Calculated properties

| Compound | Symmetry | Case | Method | Remark | Result | observed |
|---|---|---|---|---|---|---|
| tetragonal HfO2 | - | under biaxial strain of +2% in the (110) plane, other dimensions fixed | WC | without LO-TO splitting | highest-frequency Γ mode without LO–TO splitting 648 cm-1 | unstrained HfO2 (P21/c): highest zone-centre phonon 773 cm⁻¹ (Raman scattering) |
| Au5Ag6Sb3 | P3m1 | - | GGA-PBEsol | - | E_form 0.1 eV atom⁻¹ | - |